{"compound": "α-GaPO4", "space_group": "P3121", "method": "LDA", "calculated smallest direct gap [eV]": 4.786, "measured": "band gap = 7.1 eV"}
{"compound": "ScYGa₂N₄", "space_group": "R3m", "method": "optB88-vdW", "remark": "doubtful: it includes the strain energy of another functional's geometry", "formation energy [eV/atom]": -1.2}
{"compound": "antiperovskite Ca₃NBi", "method": "MACE-MPA-0 (machine-learned potential)", "volume [Å³/atom]": 24, "measured": "volume = 23.36 Å³/atom (diffraction)"}
{"compound": "ZnIn2Te4", "space_group": "I-4", "method": "PBEsol", "remark": "without LO-TO splitting", "highest zone-center phonon [cm-1]": 182, "measured": "highest zone-centre phonon = 171 cm⁻¹ (far-infrared reflectivity)"}
{"compound": "HfNiGe", "space_group": "F-43m", "system": "-2% biaxial strain in the (001) plane", "method": "PBE", "calculated band gap [eV]": 0.5}
{"compound": "Hf₃CoRu₂B₃", "space_group": "Amm2", "system": "biaxial ε_∥ = +1%, (100) plane", "method": "MACE-MPA-0 (machine-learned potential)", "volume [Å³/atom]": 13}
{"compound": "LiCuS", "space_group": "F-43m", "system": "at 12 GPa", "method": "PBEsol+U", "calculated band gap [eV]": 2.0, "measured": "LiCuS (phase not stated): optical gap = 2.5 eV (forbidden direct transition assumed, sputtered film, optical transmission and reflection)"}
{"compound": "CdZnO₂", "space_group": "P3m1", "system": "biaxial ε_∥ = +0.75%, (101̄0) plane", "method": "PBEsol", "energy relative to the unstrained cell [meV/atom]": 0.640, "mean in-plane stress, positive in tension [GPa]": 1.074}
{"compound": "AuAlSe₂", "space_group": "P3̄m1", "method": "PBEsol", "lowest optical phonon at the zone centre (negative if imaginary) [cm⁻¹]": 25.13}
{"compound": "SnSiC₂", "space_group": "P6₃mc", "method": "HSE06@PBE", "calculated band gap [eV]": 2.5}
{"compound": "Ba2YNbO6", "space_group": "Fm-3m", "system": "+1.5% biaxial strain in the (110) plane, other dimensions held", "method": "PBE", "lowest optical phonon at the zone centre (negative if imaginary) [cm⁻¹]": -78.93, "mean electronic relative permittivity": 4.796, "long-wavelength refractive index (mean over directions)": 2.190}
{"compound": "fluorite-type CoSi₂", "space_group": "Fm3̄m", "system": "(001) in-plane biaxial strain of +1.6%, no out-of-plane cell relaxation", "method": "PBEsol", "mean distance to the nearest neighbour [Å]": 2.325, "shortest distance from Co to its first shell of neighbours [Å]": 2.325, "longest distance from Co to its first shell of neighbours [Å]": 2.325}